{"compound": "ZnSn3O4", "space_group": "Pmm2", "method": "r2SCAN+D3(BJ)", "directionally averaged hole effective mass (harmonic mean) [m_e]": 0.543}
{"compound": "LiNbO3-type zinc metastannate", "system": "+2% strain applied along the [112̄0] axis", "method": "PBEsol", "average transverse strain [%]": -0.650}
{"compound": "monoclinic Sn₃GeSi₂N₈", "space_group": "Pm, no. 6", "system": "biaxially strained by +3% in the (001) plane", "method": "PBEsol", "lattice constant a [Å]": 8.375, "lattice parameter b [Å]": 3.266, "lattice parameter c [Å]": 8.157, "mass density [g/cm3]": 5.098, "mean NN distance [Å]": 1.851, "shortest bond length from Sn to its first coordination sphere [Å]": 1.982}
{"compound": "rhombohedral CdSiSeTe₂", "space_group": "R3m, no. 160", "method": "LDA", "G_H [GPa]": 13.29, "VRH-averaged elastic modulus E [GPa]": 35.59, "C11 [GPa]": 78.22, "C12 [GPa]": 45.85, "C13 [GPa]": 19.20, "C33 [GPa]": 39.65}
{"compound": "MgHg5S3Se3", "space_group": "P3m1", "method": "PBEsol", "formation enthalpy [eV atom⁻¹]": -0.37}
{"compound": "trigonal HgZn₃S₂Se₂", "space_group": "P3m1, no. 156", "method": "PBEsol", "directionally averaged hole effective mass (harmonic mean) [m_e]": 0.229, "G_H [GPa]": 25.51, "VRH-averaged elastic modulus E [GPa]": 67.82, "C11 [GPa]": 99.89, "C12 [GPa]": 51.15}
{"compound": "CsSnCl₂Br perovskite", "space_group": "P4/mmm, no. 123", "system": "biaxially strained by +3% in the (001) plane", "method": "SCAN", "calculated lowest direct band-gap energy E_dir [eV]": 1.114, "observed": "unstrained CsSnCl2Br (alloy, Pm-3m): band gap = 2.42 eV (diffuse reflectance)"}
{"compound": "cubic MgAg₂In", "space_group": "Fm3̄m, no. 225", "system": "-3% strain applied along the [111] axis", "method": "PBE", "uniaxial stress (tension positive) [GPa]": -4.336}
{"compound": "monoclinic As₂Sb₂SeTe₅", "space_group": "Pm, no. 6", "system": "+1% biaxial strain in (001), no Poisson relaxation", "method": "PBE+D3(BJ)", "ΔE vs. the undeformed cell [meV per atom]": 1.780, "average in-plane stress (tensile positive) [GPa]": 1.010}
{"compound": "orthorhombic AlBNP", "space_group": "Pmm2, no. 25", "method": "vdW-DF-C09", "remark": "doubtful: the gap is so narrow that the bands may be crossed or inverted", "calculated lowest direct band-gap energy E_dir [eV]": 0.100}
{"compound": "monoclinic ZnSiSe₃", "space_group": "Cm, no. 8", "method": "rVV10", "lattice constant a [Å]": 14.82, "lattice parameter b [Å]": 3.623, "lattice parameter c [Å]": 9.214, "mass density [g/cm3]": 4.454, "mean NN distance [Å]": 2.399, "lattice angle β of the conventional cell [degrees]": 95.40}
{"compound": "tetragonal Ga₃As₂Sb", "space_group": "I4̄m2, no. 119", "method": "r2SCAN", "calculated lowest direct band-gap energy E_dir [eV]": 0.502}
{"compound": "tetragonal RuNiSi₄", "space_group": "P4/mmm, no. 123", "method": "LAK", "density of states N(E) averaged over approximately E_F ± 0.2 eV [states/eV per atom]": 0.362}
{"compound": "monoclinic SiWO₅", "space_group": "Pm, no. 6", "method": "PBEsol", "electron effective mass m* [m_e]": 4.87}
{"compound": "tetragonal HfAgGe", "space_group": "I4/mmm, no. 139", "method": "PBEsol", "density of states N(E) averaged over approximately E_F ± 0.2 eV [states/eV per atom]": 0.254}
{"compound": "ilmenite-type calcium tin oxide", "system": "-0.5% strain applied along the [0001] axis", "method": "PET-OMAD-S (machine-learned potential)", "V/N [Å³/atom]": 13.3, "observed": "unstrained CaSnO3 (R-3): volume = 13.29 Å³/atom (diffraction)"}
{"compound": "cubic zinc(II) selenide (ZnSe)", "space_group": "F4̄3m, no. 216", "system": "in the ZnS lattice", "method": "GW (G0W0@PBE)", "calculated band gap E_g [eV]": 3.16, "observed": "unstrained ZnSe (phase not stated): band gap = 2.7 eV (300 K, direct; zincblende and wurtzite not distinguished)"}
{"compound": "rhombohedral Sc₂BiAlO₆", "space_group": "R3, no. 146", "system": "+1% strain applied along the [0001] axis", "method": "PBEsol", "V/N [Å³/atom]": 11.8}
{"compound": "tetragonal LiLaHfZrO₆", "space_group": "I4̄, no. 82", "method": "SevenNet-l3i5 (machine-learned potential)", "formation enthalpy [eV atom⁻¹]": -3.16}
{"compound": "CuAu-I AlGaAs₂", "system": "-0.5% strain applied along the [100] axis", "method": "PET-OMAD-S+D3(BJ) (machine-learned potential)", "ΔE vs. the undeformed cell [meV per atom]": 0.168, "uniaxial stress (tension positive) [GPa]": -0.497}
{"compound": "cubic Ir₃Pd", "space_group": "Pm3̄m, no. 221", "system": "in the Ni₃Pd lattice", "method": "PBEsol", "bulk modulus K [GPa]": 846}
{"compound": "10H-zinc(II) sulfide", "system": "biaxially strained by +0.8% in the (101̄0) plane", "method": "HSE06@PBE", "calculated band gap E_g [eV]": 3.32, "observed": "ZnS (sphalerite, F-43m): band gap = 3.8 eV (p-type)"}
{"compound": "tetragonal MgLaLuO₄", "space_group": "I4mm, no. 107", "method": "TPSS", "electron effective mass m* [m_e]": 0.54}
{"compound": "delta-Ni₅Ga₃", "method": "PBE", "longest center-to-vertex distance in the Ga coordination polyhedron [Å]": 2.838}
{"compound": "HfMoSe2Te2", "space_group": "P2/m", "method": "r2SCAN", "formation enthalpy [eV atom⁻¹]": -0.68}
{"compound": "rhombohedral K₄ZnP₂", "space_group": "R3̄m, no. 166", "system": "[0001]–[11̄00] shear strain: +4.5%", "method": "r2SCAN", "ΔE vs. the undeformed cell [meV per atom]": 1.115, "shearing stress [GPa]": 0.236}
{"compound": "SnSi5Ge6", "space_group": "Pmm2", "system": "-0.75% uniaxial strain along [010]", "method": "LDA", "ΔE vs. the undeformed cell [meV per atom]": 0.557, "uniaxial stress (tension positive) [GPa]": -1.110}
{"compound": "periclase (magnesia)", "method": "PET-MAD-S 1.6 (machine-learned potential)", "V/N [Å³/atom]": 9.3, "observed": "volume = 9.35 Å³/atom (300 K, diffraction)"}
{"compound": "HfN", "space_group": "P63/mmc", "method": "LDA", "remark": "doubtful", "average electron speed at the Fermi level [10⁵ m/s]": 5.159}
{"compound": "tungsten diselenide (WSe₂)", "system": "2D form", "method": "PBE+rVV10L", "CBM depth below vacuum [eV]": 3.51}
{"compound": "rhombohedral Cs₄CdAsP", "space_group": "R3m, no. 160", "method": "HSE06@PBE", "calculated band gap E_g [eV]": 1.22}
{"compound": "In7AlP8", "space_group": "P-42m", "method": "PBE", "directionally averaged hole effective mass (harmonic mean) [m_e]": 0.147}